{"compound": "LaGaO3", "system": "(100) film, about 8 Å thick", "method": "SCAN", "EA [eV]": 3.13}
{"compound": "Al2AsSb", "space_group": "P3m1", "system": "(11-20) surface, 6.3 Å film", "method": "GGA-PBEsol", "ionization potential [eV]": 5.12}
{"compound": "TiVP2S6", "space_group": "C2", "system": "isolated sheet, 1 monolayer", "method": "PBE+D3(BJ)", "remark": "doubtful", "work function [eV]": 4.24}
{"compound": "ordered ZnS0.5Te0.5", "space_group": "P3m1", "method": "revPBE", "average volume per atom [A^3/atom]": 26.2}
{"compound": "GeCSi10", "space_group": "P1", "method": "GFN1-xTB (tight binding)", "theoretical electronic gap between occupied and empty levels [eV]": 0.182}
{"compound": "In4GaP5", "space_group": "R3m", "system": "(11-20) surface, 8.2 Å film", "method": "GGA-PBEsol", "specific surface energy [J/m^2]": 0.67}
{"compound": "TiSn2O6", "space_group": "C222", "method": "GGA-PBEsol", "remark": "doubtful: the cell and its end members may not have kept one structure", "excess enthalpy over a mechanical mixture of P6222 TiO2 and P6222 SnO2 [meV atom⁻¹]": -16.06}
{"compound": "ordered Ga0.8Al0.2P0.2As0.8", "space_group": "P1", "system": "neutral Va_As (site 3 of 4), 30-atom simulation cell, with respect to the elemental phases", "method": "PW91", "remark": "doubtful: it includes the strain energy of another functional's geometry", "formation energy E_f [eV]": 2.84}
{"compound": "L12 Pt3Fe", "space_group": "Pm-3m", "lab value": "ordered moment 3.3 μB (for Fe, neutron diffraction)", "method": "vdW-DF-cx", "remark": "not the ground state", "D(E) averaged from about 0.2 eV below to about 0.2 eV above E_F [states/eV per atom]": 1.112, "average Fermi velocity [10⁵ m/s]": 2.993, "spin polarization near E_F [%]": -40.49, "maximum local spin moment [μB]": 3.138}
{"compound": "paratellurite (TeO2)", "system": "(001)-oriented surface, 5.6 Å thick", "method": "GGA-PBEsol", "EA [eV]": 4.87}
{"compound": "SnSSe", "space_group": "P3m1", "system": "isolated sheet, 2-layer slab", "method": "r2SCAN+rVV10", "ionization potential [eV]": 6.35}
{"compound": "Ti4AgCu (110) surface", "space_group": "P4/mmm", "system": "6.2 Å thick", "method": "GGA-PBEsol", "specific surface energy [J/m^2]": 2.14}
{"compound": "ordered Ga0.5Al0.5P0.5Sb0.5", "space_group": "P3m1", "method": "r2SCAN+D3(BJ)", "theoretical E_g [eV]": 0.59}
{"compound": "InSi2TaO8", "space_group": "I-4m2", "system": "neutral O vacancy (2-fold site), 36-atom cell, from the pure elements", "method": "BLYP", "remark": "doubtful: it includes the strain energy of another functional's geometry", "formation energy E_f [eV]": 5.43}
{"compound": "ordered Hf0.6Zr0.4N", "space_group": "C2/m", "method": "GGA-PBE", "D(E) averaged from about 0.4 eV below to about 0.4 eV above E_F [states/eV per atom]": 0.321}
{"compound": "BP", "space_group": "P-6m2", "system": "neutral B vacancy (site 2 of 2), 36-atom cell, P-rich", "method": "SevenNet-l3i5 (machine-learned potential)", "remark": "doubtful: it includes the strain energy of another functional's geometry", "formation energy E_f [eV]": 2.19}
{"compound": "ordered Ba1.5Sr0.5OI2", "space_group": "Cm", "method": "GGA-PBE", "formation enthalpy [eV atom⁻¹]": -2.25}
{"compound": "Sc3Al2InN6", "space_group": "C2/m", "method": "DFT-LDA", "crystal density [g cm⁻³]": 5.219, "⟨d_NN⟩ [Å]": 2.101, "cell parameter a [Å]": 13.44, "unit-cell parameter b [Å]": 3.093, "c-axis length [Å]": 6.115, "conventional unit cell angle β [degrees]": 104.0}
{"compound": "malayaite (CaSnSiO5)", "system": "Nb_Si, substitution level 1/4", "method": "RPBE", "remark": "doubtful: it includes the strain energy of another functional's geometry", "substitution energy [eV]": 2.40}
{"compound": "Ag3Br2I (110) surface", "space_group": "I4/mmm", "system": "11.6 Å thick", "method": "PBE+D3", "remark": "doubtful: it includes the strain energy of another functional's geometry", "specific surface energy [J/m^2]": 0.31}
{"compound": "monteponite (CdO)", "system": "(110)-oriented surface, 10.0 Å thick", "method": "GGA-PBEsol", "remark": "doubtful", "D(E) averaged from about 0.2 eV below to about 0.2 eV above E_F [states/eV per atom]": 0.119}
{"compound": "Li2HfWO6", "space_group": "R3", "system": "vanadium-on-Hf substitution, substitution level 1/4", "method": "PW91", "theoretical largest eigenvalue gap in the neighborhood of the Fermi level [eV]": 2.191, "theoretical electronic gap between occupied and empty levels [eV]": 0.299}
{"compound": "HfTa2C3", "space_group": "P-3m1", "method": "PET-OMat-S (machine-learned potential)", "average volume per atom [A^3/atom]": 11.6}
{"compound": "ordered W0.4Mo0.6 (100) surface", "space_group": "C2/m", "system": "3.5 Å thick", "method": "GGA-PBE", "D(E) averaged from about 0.2 eV below to about 0.2 eV above E_F [states/eV per atom]": 1.077}
{"compound": "Sb2SeTe2", "space_group": "R3m", "system": "sheet, 2 layers", "method": "PBE+D3", "remark": "doubtful", "EA [eV]": 4.90}
{"compound": "BaLaBiCl8", "space_group": "C2", "method": "GGA-PBEsol", "formation enthalpy [eV atom⁻¹]": -1.96}
{"compound": "GeBiSbTe4", "system": "isolated sheet", "method": "HSE", "remark": "doubtful: the step to a band edge, which was taken from another method's bands, may not hold here", "theoretical largest eigenvalue gap in the neighborhood of the Fermi level [eV]": 0.589, "theoretical electronic gap between occupied and empty levels [eV]": 0.589}
{"compound": "HfZrN2", "space_group": "P4/mmm", "method": "DFT-LDA", "D(E) averaged from about 0.4 eV below to about 0.4 eV above E_F [states/eV per atom]": 0.321}
{"compound": "AlCl3", "system": "Ge_Al in a sheet, 12.5% Ge doping", "method": "HSE06+D3(BJ)", "ionization potential [eV]": 6.91}
{"compound": "In4GaAlN6 (010) surface", "space_group": "Cm", "system": "15.3 Å thick", "method": "r²SCAN", "⟨d_NN⟩ [Å]": 1.987, "distance between the top and bottom atomic planes of the slab [Å]": 13.61, "separation of the closest pair of atoms [Å]": 1.869}
{"compound": "PdPt (100) surface", "space_group": "P4/nmm", "system": "4.1 Å thick", "method": "GGA-PBE", "work function [eV]": 4.93}
{"compound": "ordered TiCl1.5IBr0.5", "space_group": "Pm", "method": "r²SCAN", "net spin moment [μB/atom]": 0.00}